When cubic BaSrAuBi intermetallic (space group #216) is calculated with DFT (PBEsol), the harmonic mean of the directional hole effective masses is 0.239 m_e, the arithmetic mean of the Voigt and Reuss shear moduli is 18.18 GPa, the Young's modulus E in the Hill approximation is 46.99 GPa, the C11 is 71.06 GPa and the C12 is 20.98 GPa.
When trigonal CdBeZn$_2$S$_4$ (cadmium beryllium zinc sulfide) (space group #156) (under +4.5% shear between [1$\bar{1}$00] and [0001]) is calculated with DFT (PBEsol) (remark: without LO-TO splitting), the ω$_{max}$(Γ) is 583 1/cm.
We ran DFT (PBEsol) on monoclinic CdMgZnSSe$_2$ (space group #9) and found that its total (electronic + ionic) dielectric constant is 9.
As measured, Nb2Se (C2/m) has a volume of 18.51 Å³/atom (diffraction). When Nb2Se (space group P4/nmm) is calculated with DFT (LDA), the volume per atom is 18 Å³ per atom.